crystal & space group & method & remark & result & experiment \\
\hline
Cu3MoN4 & Pmn21 & DFT (r2SCAN) & - & density 6.362 g/cm³; mean distance to the nearest neighbour 1.903 Å; lattice constant a 6.212 Å; lattice constant b 5.288 Å; lattice constant c 5.446 Å; mean distance from the Cu site to its 4 nearest neighbours 1.975 Å & - \\
GeO6SrTe & P312 & DFT (r2SCAN) & - & density 5.244 g/cm³; mean distance to the nearest neighbour 1.977 Å; lattice constant a 5.079 Å; lattice constant c 5.440 Å; mean distance from the Ge site to its 6 nearest neighbours 1.904 Å & a = 5.066, c = 5.404 Å (diffraction) \\
AuNiRuV & Pmmm & DFT (r2SCAN) & doubtful & density 12.43 g/cm³; mean distance to the nearest neighbour 2.588 Å; lattice constant a 3.635 Å; lattice constant b 3.685 Å; lattice constant c 4.064 Å; mean distance from the Ni site to its 12 nearest neighbours 2.686 Å & - \\
Mg3BN3 & P63/mmc & DFT (r2SCAN) & - & density 2.411 g/cm³; mean distance to the nearest neighbour 1.739 Å; lattice constant a 3.535 Å; lattice constant c 16.00 Å; shortest distance from Mg to another atom 2.038 Å & density 2.4 g/cm³ (hexagonal, Mg3BN3(I), low-pressure phase, calculated from lattice parameters), a = 3.545, c = 16.035 Å (diffraction) \\
P3S3Tl5 & Pmm2 & DFT (r2SCAN) & - & density 6.380 g/cm³; mean distance to the nearest neighbour 2.557 Å; lattice constant a 4.202 Å; lattice constant b 12.59 Å; lattice constant c 5.961 Å; mean distance from Tl to its 4 nearest neighbours 2.593 Å & - \\
Co2NZn2 & P4/mmm & DFT (r2SCAN) & - & density 7.907 g/cm³; mean distance to the nearest neighbour 2.044 Å; mean distance from Co to its 2 nearest neighbours 1.867 Å; mean distance from Zn to its 2 nearest neighbours 2.309 Å & - \\
AgLu3O6 & P2/m & DFT (r2SCAN) & - & density 9.415 g/cm³; mean distance to the nearest neighbour 2.080 Å; lattice constant a 3.525 Å; lattice constant b 5.439 Å; lattice constant c 6.858 Å; β of the conventional cell 102.2 ° & - \\
Al2Fe3Sn & P4/mmm & DFT-PBEsol & - & density 7.521 g/cm³; mean distance to the nearest neighbour 2.516 Å; lattice constant a 2.943 Å; lattice constant c 8.675 Å; mean distance from the Sn site to its 8 nearest neighbours 2.606 Å & - \\